Crystal	Symmetry	System	Functional	Remark	Result	lab value
YI2Cl	C2/m, #12	-	r²SCAN+rVV10	-	crystal density 3.93 g/cm^3; energy above the convex hull of competing phases 26 meV per atom; E_coh per atom 4.10 eV atom⁻¹	-
Ba2Sr(BO3)2	C2/m	-	r2SCAN	-	crystal density 4.93 g/cm^3; energy above the convex hull of competing phases -2 meV per atom; E_coh per atom 6.26 eV atom⁻¹	-
Ti3O3N2	Cmcm	-	HSE06	-	atomic volume 11.3 Å³ per atom	-
Fe14GaSi	P4/mmm	-	r2SCAN	-	largest local moment 2.95 μ_B; net magnetization 2.25 T; modulus of the electron spin polarization P(E_F) 37 %; magnetic energy difference ΔE = E_other − E_FM (lowest-energy other order) 49 meV per magnetic atom	-
cryolite-type sodium hexafluoroindate	-	-	DD-r²SCANH with spin-orbit coupling	-	lowest direct band-to-band transition energy minus band gap in DD-r2SCANH 0.00 eV	-
Sr3Y4O9	R3, #146	-	HSE06	-	theoretical band gap E_g 5.01 eV	-
Bi2FeGaO6	P1	-	r²SCAN+U	-	ΔH_f -1.64 eV atom⁻¹	-
orthorhombic CaVO3	-	-	HSE06	-	theoretical band gap E_g 1.74 eV	-
FeCo6	C2/m, #12	-	r2SCAN	-	atomic volume 11.1 Å³ per atom	-
Sr4Al6O12Te sodalite	-	-	HSE06	-	theoretical band gap E_g 3.76 eV	-
GaGe2Sb (114)	I-42d, #122	-	r²SCAN+rVV10	-	surface energy 0.86 J m-2	-
C2S7Cl6	P-1	-	DD-r²SCANH	-	lowest direct band-to-band transition energy minus band gap in DD-r2SCANH 0.10 eV	-
rubidium pentafluoroantimonate (Rb2SbF5)	Cmcm, #63	-	r2SCAN	-	K_0 24 GPa	-
La3CoCu (01-1)	P-1, #2	no spin	r2SCAN	-	surface energy 0.76 J m-2	-
Hg3BeTe4	P-43m	(310) surface	r²SCAN+rVV10	perhaps lowered by a distortion	surface energy 0.33 J m-2	-
Sc3HfN4	Cmmm, #65	-	the RPA on the bulk modulus (on r²SCAN's orbitals)	-	B_0 (RPA) 232 GPa	-
hafnium lead carbide (Hf2PbC)	P6_3/mmc, #194	-	r2SCAN	-	magnetic moment per atom 0.00 μB/atom	-
Fe6Al5Ge	P2/m	-	r2SCAN	-	atomic volume 12.8 Å³ per atom	-
delafossite cuprous aluminate	R-3m, #166	-	G0W0 from r²SCAN	-	theoretical direct–fundamental quasiparticle gap difference (G₀W₀, electron–hole interaction neglected) 0.11 eV	-
Ba3Hf2O7	I4/mmm, #139	-	HSE06	-	theoretical minimum direct band gap 5.29 eV; theoretical SOC-corrected band gap 5.17 eV	-
Cu6Sn5	C2/c, #15	-	r2SCAN	-	G-modulus 44 GPa; Young's modulus 113 GPa	shear modulus = 35.9 GPa (ultrasonic pulse-echo), Young's modulus = 85.56 GPa (293 K, static compression test)
CePd2Al2	P4/nmm, #129	-	r2SCAN	the magnetic order is undecided	magnetic moment per atom 0.25 μB/atom	-
CaBeSbH	P3m1, #156	-	r2SCAN	-	ΔH_f -0.67 eV atom⁻¹	-
LiCuO	I4/mmm	-	HSE06	-	theoretical band gap E_g 2.29 eV	-